Calculated properties

As measured, MgGeO3 (phase not stated) has a refractive index of 1.755 (at 589 nm, middle principal value). With r2SCAN+D3(BJ)-ATM, we obtain for magnesium metagermanate ilmenite a lowest optical-branch frequency at the BZ center (negative for an imaginary mode) of 206.2 cm-1, an orientationally averaged electronic relative permittivity εr,∞ of 3.372, a direction-averaged n(0) of 1.836 and an optical birefringence (extraordinary minus ordinary) of -0.081. With r2SCAN+SOC, we obtain for IrZr2 [I4/mcm] a near-Fermi-level density of states (DOS, window half-width ≈ 0.2 eV) of 1.009 states/eV per atom. With PET-OMAD-S (machine-learned potential), we obtain for Mn2WSi [Fm-3m] (remark: without LO-TO splitting) a maximum zone-center phonon frequency (no LO-TO splitting) of 327 cm-1. Experimentally, CuInS2 (I-42d) has a volume of 21.20 Å³/atom (diffraction). Calculations on roquesite (copper indium sulfide) with PET-OMat-S+D3(BJ) (machine-learned potential) yield a volume per atom of 21 Å^3/atom. Calculations on YCa2S3 [P-3m1] (-1.5% axial strain in the [0001] direction) with r2SCAN+D3(BJ) yield a near-Fermi-level density of states (DOS, window half-width ≈ 0.2 eV) of 0.218 states/eV per atom, an E_strained − E_unstrained of 1.557 meV atom⁻¹ and a uniaxial stress (+ tensile, − compressive) of -1.499 GPa. With DFT-LDA, we obtain for CuPdAsSe [P4/nmm] a near-Fermi-level density of states (DOS, window half-width ≈ 0.2 eV) of 0.430 states/eV per atom. Calculations on AgTaHf [P4/nmm] with MACE-MPA-0 (machine-learned potential) yield a shear modulus (VRH average) of 42.69 GPa, a Hill-averaged Young's modulus of 114.9 GPa, an elastic constant C11 of 155.1 GPa, an elastic constant C12 of 115.0 GPa, an elastic constant C13 of 106.3 GPa and an elastic constant C33 of 149.8 GPa. With HSE, we obtain for CuNi2PdSc4 [R-3m] ([0001], [1-100] shear strain component = +4.5%) a lowest optical-branch frequency at the BZ center (negative for an imaginary mode) of 61.15 cm-1.